Calculated properties

Calculations on Li₂AuGe (#216) with PBEsol+D3(BJ) yield an average volume per atom of 13.9 Å3/atom. Experiment gives it a volume of 14.68 Å³/atom (diffraction).
With HSEsol, we obtain for Sn₄SiGe₃ (#156) (biaxial ε∥ = +3%, (0001) plane) a computed energy gap of 0.00 eV.
With SevenNet-0 (machine-learned potential), we obtain for willemite-II Si₃N₄ (under uniaxial strain of +1% in the [001] direction) an average volume per atom of 9.8 Å3/atom. Measurements on unstrained Si3N4 (P63/m) find a volume of 10.39 Å³/atom (150 K, diffraction).
Calculations on HfW₃Mo₂N₆ (#12) with SCAN yield a mean density of states in a window of roughly ±0.4 eV centred on EF of 0.355 states/eV per atom.